Simulation summary

| crystal | symmetry | system | theory | remark | result | experimental value |
|---|---|---|---|---|---|---|
| CBr4N2S3 | Pna2_1, No. 33 | - | optB88-vdW | without LO-TO splitting | highest phonon wavenumber at q = 0 (without LO–TO splitting) 1292 1/cm | - |
| ordered Ga0.5Al1.5BN3 | P3m1, No. 156 | - | DFT (PBEsol) | - | cell volume per atom 9.1 Å³/atom | - |
| C12H16Cl2AgN4O2 | P-1 | - | HSE06+D3(BJ) | doubtful: a missing or small moment may come from starting with too little spin, or none | near-Fermi-level density of states (DOS, window half-width ≈ 0.4 eV) 0.066 states/eV per atom | - |
| ordered InSb0.2As0.8 | I4/mmm, No. 139 | under 1 GPa pressure | hybrid DFT (HSE06) | - | near-Fermi-level density of states (DOS, window half-width ≈ 0.2 eV) 0.441 states/eV per atom | - |
| Mo4ReS9Te | Cm | -2.4% biaxial strain in the (001) plane, other dimensions held | HSE06+D3(BJ) | - | calculated bandgap 0.00 eV | - |
| Ru2Ir9Co | P4/mmm, No. 123 | (100) biaxial strain, ε = +1% | DFT (PBEsol) | - | near-Fermi-level density of states (DOS, window half-width ≈ 0.4 eV) 1.016 states/eV per atom; spin polarization ratio near the Fermi energy -1.19 %; strain-induced change in total energy 5.392 meV atom⁻¹; average in-plane normal stress (+ tensile, − compressive) 6.307 GPa | - |
| EuC2 | C2/c, No. 15 | - | r2SCAN+SOC | - | net magnetization 2.26 Bohr magnetons per atom | EuC2 (I4/mmm): saturation moment per atom = 2.333 μB (magnetization) |
| Cu2CrSiSe4 | I-42m, No. 121 | - | PET-OMat-S (machine-learned potential) | - | cell volume per atom 21.9 Å³/atom | - |
| WSnTe4 | Cm, No. 8 | - | vdW-DF3-opt2 | - | near-Fermi-level density of states (DOS, window half-width ≈ 0.2 eV) 0.527 states/eV per atom | - |
| Sc2OsNi | P4/mmm, No. 123 | - | DFT (LDA) | doubtful | near-Fermi-level density of states (DOS, window half-width ≈ 0.2 eV) 0.345 states/eV per atom | - |
| TiVMo2O6 | R3 | - | DFT (r2SCAN) | doubtful: the run may have ended in a false, metastable or unconverged electronic or spin state | a-axis length 4.900 Å; c-axis lattice parameter 15.14 Å; theoretical density 6.119 g/cc; ⟨dNN⟩ 2.001 Å | - |
| InB3N3P | Amm2, No. 38 | under 6 GPa pressure | DFT (r2SCAN) | - | near-Fermi-level density of states (DOS, window half-width ≈ 0.2 eV) 0.316 states/eV per atom | - |
| NaTaI6 | C2/m, No. 12 | (010) biaxial strain, ε = +2% | r2SCANh | - | calculated min. direct gap 1.855 eV | - |
| Ce2PdGe | P2_1/m, No. 11 | - | MACE-MPA-0 (machine-learned potential) | - | cell volume per atom 24.4 Å³/atom | - |
| LiHfRhGe | F-43m, No. 216 | - | DFT (r2SCAN) | - | bulk modulus K 153 GPa | - |
| ordered In0.75Al0.25P0.5Sb0.5 | P3m1, No. 156 | - | hybrid DFT (HSE06) | - | calculated bandgap 0.00 eV | - |
| PbVO3 | P2_1/m, No. 11 | FM state | DFT (PBEsol) | - | cell volume per atom 14.7 Å³/atom | PbVO3 (P4mm): volume = 13.49 Å³/atom (293 K, diffraction) |
| ErLuNi2Ga4 | Amm2, No. 38 | - | MACE-MPA-0 (machine-learned potential) | - | bulk modulus K 95 GPa | - |
| ordered Hf0.5Zr0.5SeTe | C2/m, No. 12 | - | HSE06+D3(BJ) | - | calculated bandgap 0.00 eV | - |
| ordered Hf0.5Ti0.5Au | C2/m, No. 12 | uniaxial strain ε = +2.4% along [100] | hybrid DFT (HSE06) | - | near-Fermi-level density of states (DOS, window half-width ≈ 0.2 eV) 0.312 states/eV per atom; spin polarization ratio near the Fermi energy 0.32 %; largest single-site spin moment (m_max) 1.304 μB | - |
| Ba2Ga3Al4Ge | P-4m2 | - | r2SCAN+SOC | - | near-Fermi-level density of states (DOS, window half-width ≈ 0.2 eV) 0.200 states/eV per atom | - |
| Ta2O5 | Pbam, No. 55 | uniaxial strain ε = +2% along [100] | DFT (r2SCAN) | - | cell volume per atom 17.5 Å³/atom | unstrained Ta2O5 (Pmmm): volume = 12.73 Å³/atom (diffraction) |
| Sn5Pb3Si2 | Imm2, No. 44 | (010) biaxial strain, ε = -1.5% | SCAN | - | near-Fermi-level density of states (DOS, window half-width ≈ 0.2 eV) 0.119 states/eV per atom; strain-induced change in total energy 3.764 meV atom⁻¹; average in-plane normal stress (+ tensile, − compressive) -1.176 GPa | - |
| Pd6CuAl2 | Fmmm, No. 69 | - | hybrid DFT (HSE06) | - | near-Fermi-level density of states (DOS, window half-width ≈ 0.2 eV) 0.248 states/eV per atom | - |
| MgGa2SnN4 | Pmm2, No. 25 | - | HLE17 | doubtful | harmonic mean of the directional hole effective masses 1.401 m_0 | - |
| InAl5P6 | C222, No. 21 | (001) biaxial strain, ε = -1.5% | DFT (r2SCAN) | - | calculated bandgap 1.82 eV | - |
| MgCu2SiSe4 | Pmn21 | +3% biaxial strain in the (010) plane | DFT (r2SCAN) | doubtful | harmonic mean of the directional hole effective masses 0.809 m_0 | - |
| Sc4AsS4 | C2/m, No. 12 | - | rVV10 | - | near-Fermi-level density of states (DOS, window half-width ≈ 0.2 eV) 0.274 states/eV per atom | - |
| SrCuSi | P6_3/mmc, No. 194 | - | hybrid DFT (HSE06) | - | near-Fermi-level density of states (DOS, window half-width ≈ 0.2 eV) 0.408 states/eV per atom | - |
| Ta2TiMoSi4 | Pmm2 | - | r2SCAN+SOC | - | cell volume per atom 15.3 Å³/atom | - |
| LaSF | P4/nmm, No. 129 | - | M08-HX | - | calculated min. direct gap 4.336 eV; median of the optical transition energies 9.641 eV | band gap = 2.8 eV (optical absorption edge) |
| Lu2Br5 | P2_1/m, No. 11 | - | rVV10 | - | cell volume per atom 28.6 Å³/atom | - |